First-principles data

formula & space group & case & theory & volume [Å³ per atom] & expt. \\
\hline
beta-HfB₂O₅ & - & - & PBE0 & 8.5 & - \\
Ru₂Pd₃Sb₅ & P2₁2₁2₁ & treated as non-magnetic & r2SCAN+rVV10 & 19.4 & - \\
Mn2Co5Sn & Amm2 & - & r2SCAN meta-GGA & 12.6 & - \\
ZrNbN₃ & R3c & - & r2SCAN meta-GGA & 12.2 & - \\
ZnMnO₂ & Pna2₁ & - & r2SCAN+U & 12.6 & - \\
ZnHfN₂ & Pca2₁ & - & r2SCAN meta-GGA & 14.5 & - \\
SrBiFe3O7 & P21 & - & r2SCAN+U & 14.8 & - \\
Au₂SbI & P3̄m1 & - & r2SCAN+rVV10 & 31.2 & - \\
VMoC & C2/m & - & r2SCAN meta-GGA & 11.7 & - \\
dicobalt boride & P6₂22 & - & r2SCAN meta-GGA & 8.6 & Co2B (I4/mcm): volume = 8.85 Å³/atom (diffraction) \\
CrBC & Pnma & treated as non-magnetic & r2SCAN meta-GGA & 7.4 & - \\
LaCoO3 & Pnma & - & r2SCAN+U & 11.5 & LaCoO3 (Pm-3m): volume = 11.15 Å³/atom (diffraction) \\
Y₄CoPd₁₁ & I4/mmm & - & r2SCAN meta-GGA & 17.1 & - \\
Nb₃InBi & P4/nmm & - & r2SCAN meta-GGA & 21.7 & - \\
Ti₂TaMn₃Ge₃ & Amm2 & - & r2SCAN meta-GGA & 15.2 & - \\
La₂NiSnS₆ & P2₁/m & - & r2SCAN+rVV10 & 20.7 & - \\
LaRuF7 & P21/c & - & r2SCAN+rVV10 & 13.2 & - \\
Y₂CoS₅ & Pnnm & - & r2SCAN+rVV10 & 18.6 & - \\
NiPt & Pmma & - & r2SCAN meta-GGA & 13.2 & - \\
BaZrNbSe₅ & P1̄ & - & r2SCAN meta-GGA & 27.8 & - \\
Ba2SnGeO6 & P212121 & - & r2SCAN meta-GGA & 16.0 & - \\
rhombohedral perovskite LaCuO₃ & - & - & r2SCAN meta-GGA & 11.5 & volume = 11.54 Å³/atom (diffraction) \\
Nb₅Ge₄ & Pnma & - & r2SCAN meta-GGA & 16.8 & - \\
SnNb₂O₅ & P1 & - & r2SCAN+rVV10 & 14.0 & - \\